TlTaF6 in R-3, No. 148 by r²SCAN => average volume per atom 16.3 Å3/atom
Y2MgNi2 in P4/mbm, (100) surface, no spin by r²SCAN => surface energy per unit area 1.31 J/m2
Sm3Sc3Pd2Pt in P-62m, No. 189 by BEEF-vdW => density 7.67 g/cm³, DOS at the Fermi level 1.30 per eV per atom
ZnTe–MgTe alloy (25% MgTe) doped with Li to 10^19.5 cm⁻³ and grown at 1000 °C at anion share 0.85 by VASP (PBEsol) => log10 of the hole concentration in cm⁻³ 19.48, acceptor energy level 0.0853 eV
aluminum ejected from its site in the AlN lattice by PBEsol Born-Oppenheimer dynamics => threshold displacement energy (TDE) 22.6 eV
threefold vacancy beside Sc and Sr in HfO2 at Δμ(O) = −1 eV by HSE06 => trap depth of the first electron 0.915 eV, first-electron relaxation energy 1.18 eV, BE 2.89 eV
ordered W0.5Mo0.5O3 in R3, No. 146 by r2SCAN+U => average volume per atom 13.4 Å3/atom
L12 La3In(1 1 0) surface by r²SCAN => workfunction 2.78 eV
Cu2RhIrO4 in R-3m by r²SCAN => average volume per atom 12.0 Å3/atom
Si: silicon with 1 C and 2 H added, structure fe4f3f by r²SCAN => energy referenced to the starting point -0.41 eV
Se dopant in Al34Ga14N48 under an applied strain of −2% by VASP (PBEsol, Makov-Payne) => depth of the (+/−) charge transition level -0.414 eV, effective correlation energy U 0.927 eV, photoionization energy 0.370 eV
LuAlO3 in R-3 by r²SCAN => ΔEf -3.46 eV per atom
LiAuO2 in I4122 by r2SCAN+rVV10 => average volume per atom 11.6 Å3/atom
Pd(100)|NiO|MgO at +1.45% strain by VASP (PBE+U) => surface work function 3.19 eV, energy of ordering (ΔE_order) 35.3 meV, W_sep 0.786 J/m2
CaPtO3 in Cmcm, No. 63 by r²SCAN => density 8.23 g/cm³, decomposition energy (negative if stable) -16 meV atom⁻¹, cohesive energy 5.05 eV per atom
LaRe2(1 1 1) surface in Fd-3m, No. 227, another cut by PBE => surface energy per unit area 1.37 J/m2
Bi2O3 in P-3m1 by HSE06 => calculated band gap Eg 1.97 eV; vs experiment: Bi2O3 (phase not stated): band gap = 2.8 eV (300 K, direct)
Cs2SnBr2Cl4 in I4/mmm, No. 139 by HSE06 => calculated direct band gap 3.15 eV
Th2RuSnGe2 in Imm2, No. 44 by r2SCAN+rVV10 => ΔEf -0.62 eV per atom
antiperovskite Sr3BiN by r2SCAN+rVV10 => average volume per atom 28.1 Å3/atom
Bi2ClF5 in Immm, No. 71 by PET-MAD corrected by r2SCAN, by classical dynamics (remark: an upper limit) => log Dtr (or upper bound) for F in the ideal lattice from DFT-corrected MLIP MD at T = 800 K -7.25 cm²/s, base-10 logarithm of the partial ionic conductivity of fluorine at 800 K with no defects introduced (value or upper bound) -2.32 log₁₀ of S/cm
La3Ti2N6 in I4/mmm, No. 139 by r²SCAN => density 6.19 g/cm³, decomposition energy (negative if stable) -66 meV atom⁻¹, cohesive energy 6.17 eV per atom, DOS at the Fermi level 0.24 per eV per atom
LiZn2GaO4 in Pc, compare: mixture by RPBE against the same mixture => RPBE formation energy with respect to the mixture of competing phases 2 meV atom⁻¹
TiRh in P4/mmm, No. 123 by r2SCAN+rVV10 => average volume per atom 14.6 Å3/atom; vs experiment: volume = 14.60 Å³/atom (diffraction)